Calculated properties

PBE+D3 gives GaP (at 2 GPa) (remark: doubtful) a computed direct gap Eg,dir of 1.927 eV. When GaP (F-43m) at ambient pressure is measured, the smallest direct gap is 2.9 eV.

PBEsol predicts that hexagonal ZnS ((0001) in-plane biaxial strain of +3%) has a directional harmonic mean hole mass ⟨1/mh*⟩⁻¹ of 0.370 m₀, a strain-induced change in total energy of 15.13 meV/atom and an average in-plane stress (tensile positive) of 4.321 GPa. Measurements on unstrained ZnS (P63mc) find a hole mass of 0.49 m_e (in the basal plane, top).

PBE predicts that In4SbN3 [P-43m] (remark: doubtful: it includes the strain energy of another functional's geometry) has an E_form of 0.3 eV atom⁻¹.

PBE gives SrMg2As2 [P-3m1] (fixed SrCd2As2 cell) a computed direct gap Eg,dir of 1.439 eV.

GFN1-xTB (tight binding) gives ordered Al0.5Ga0.5P [P-4m2] a volume per atom of 22 Å³ per atom.

PET-OMAD-S (machine-learned potential) gives SnSi2 [P3m1] (remark: without LO-TO splitting) a top zone-centre optical mode of 447 cm-1.

LAK predicts that ThCr2Si2-type LaCo2Si2 has an average DOS within approximately ±0.2 eV of the Fermi level of 0.464 states/eV per atom.

AM05 gives MoRuNiAl [P4mm] a volume per atom of 13 Å³ per atom.

PBEsol gives zinc-blende BP [F-43m] a volume per atom of 12 Å³ per atom. When it is measured, the volume is 11.68 Å³/atom (diffraction).

PBE predicts that InPd2Sb [P-6m2] (fixed InCu2Sb cell) has an average DOS within approximately ±0.2 eV of the Fermi level of 0.433 states/eV per atom and an average Fermi velocity of 8.630 10⁵ m/s.

PBEsol predicts that SrB6 [Pm-3m] has a shear modulus (VRH average) of 112.3 GPa, an aggregate Young's modulus Y (VRH) of 270.4 GPa, an elastic stiffness constant C11 of 430.2 GPa, an elastic stiffness constant C12 of 13.43 GPa, an elastic stiffness constant C44 of 72.29 GPa and a Poisson's ratio (Hill) of 0.204.

PBEsol gives AlBAs2 [P-4m2] (+1% biaxial strain in the (001) plane) a directional harmonic mean hole mass ⟨1/mh*⟩⁻¹ of 0.216 m₀, a shear modulus (VRH average) of 61.30 GPa, an aggregate Young's modulus Y (VRH) of 150.1 GPa, an elastic stiffness constant C11 of 176.1 GPa and an elastic stiffness constant C12 of 25.12 GPa.

r²SCAN predicts that TaTiC2 [P-4m2] has a computed energy gap of 0.0 eV.

PET-OMat-S (machine-learned potential) predicts that Cd2ZnSeTe2 [I-4m2] has a bulk elastic modulus of 39 GPa.

r²SCAN predicts that PbTiSe3 [P4mm] has a mass density of 5.733 g/cm³, an average nearest-neighbor distance of 2.527 Å, a unit cell dimension a of 4.897 Å, a unit-cell parameter c of 5.941 Å and an average distance from the Se site to its first coordination shell of 2.510 Å.

PBEsol predicts that TaV2B6 [R-3m] has a mass density of 7.824 g/cm³, an average nearest-neighbor distance of 1.931 Å, a unit cell dimension a of 5.231 Å, a unit-cell parameter c of 9.340 Å, a mean bond length at the Ta site for 12-fold coordination of 2.343 Å and a mean bond length at the V site for 12-fold coordination of 2.335 Å.

GW (G0W0@PBEsol) predicts that ordered In0.5Al0.5N [P3m1] has a computed direct gap Eg,dir of 1.946 eV. When In0.5Al0.5N (alloy, wurtzite, P63mc) is measured, the optical gap is 2.56 eV (film, sputtered on sapphire, degenerate n-type 10^20-10^21 cm-3, Burstein-Moss shifted).

PBEsol predicts that YAuSn [P6_3mc] has a unit cell dimension a of 4.641 Å, a unit-cell parameter c of 7.334 Å, a mass density of 9.823 g/cm³ and an average nearest-neighbor distance of 2.842 Å. In experiments on YAuSn (P63mc), a = 4.636 Å (X-ray diffraction).

LDA predicts that D022 VAl3 [I4/mmm] has an average Fermi velocity of 2.147 10⁵ m/s.

vdW-DF-C09 gives Mo (at 5 GPa) a volume per atom of 15 Å³ per atom. Experiment gives Mo (Im-3m) at ambient pressure a volume of 15.59 Å³/atom (diffraction).

PBEsol predicts that AgCuGa [P3m1] has a frequency of the lowest Γ-point optical mode (negative values denote imaginary frequencies) of 70.80 cm-1, a phonon-limited basal-plane resistivity at 300 K of 8.312 micro-ohm cm, a phonon-limited resistivity along the c axis at 300 K of 9.099 micro-ohm cm, an electron-phonon coupling constant λ of 0.510 and an electron MFP at 300 K of 9.992 nm.

WC predicts that ilmenite-type ZnTiO3 has a computed direct gap Eg,dir of 3.075 eV. Measurements on ZnTiO3 (R-3) find a band gap of 3.06 eV.

r²SCAN predicts that cubic CeO2 ((001) in-plane biaxial strain of +2.25%) (remark: doubtful) has an electron band mass of 3.51 m₀.

PBEsol predicts that chalcopyrite LiGaTe2 [I-42d] has a computed energy gap of 1.7 eV. Experimentally, LiGaTe2 (I-42d) has a band gap of 2.41 eV.

PET-OMAD-S (machine-learned potential) gives ordered Hg0.5Zn0.5Se [R3m] an elastic stiffness constant C44 of 18.02 GPa, a Poisson's ratio (Hill) of 0.340, a speed of sound (longitudinal, polycrystalline) of 3.423 km s⁻¹, a polycrystalline shear wave velocity of 1.686 km s⁻¹ and a Debye temperature from elastic constants of 191.6 K.

LDA gives LiI [Fm-3m] a computed energy gap of 4.3 eV. Measurements on it find a band gap of 5.9 eV.

LDA gives CdZn2SeTe2 [I-4m2] an E_form of -0.4 eV atom⁻¹.

HSE06 gives BeZnS2 [P-4m2] (-3.6% uniaxial strain parallel to [001]) a computed direct gap Eg,dir of 4.058 eV.

PBEsol gives Ge (at 0.5 GPa) a bulk elastic modulus of 70 GPa. When Ge (Fd-3m) at ambient pressure is measured, the bulk modulus is 75.2 GPa (single crystal, 298 K, from single-crystal stiffnesses).

PET-MAD-S 1.6 (machine-learned potential) predicts that WV2 [Fd-3m] has a bulk elastic modulus of 205 GPa.

LDA predicts that CsK3H4 [Pm-3m] has a bulk elastic modulus of 16 GPa.

MACE-MPA-0 (machine-learned potential) predicts that ordered AlP0.5As0.5 [R-3m] has a shear modulus (VRH average) of 43.21 GPa, an aggregate Young's modulus Y (VRH) of 112.3 GPa, an elastic stiffness constant C11 of 150.0 GPa, an elastic stiffness constant C12 of 64.30 GPa, an elastic stiffness constant C13 of 68.00 GPa and an elastic stiffness constant C33 of 140.3 GPa.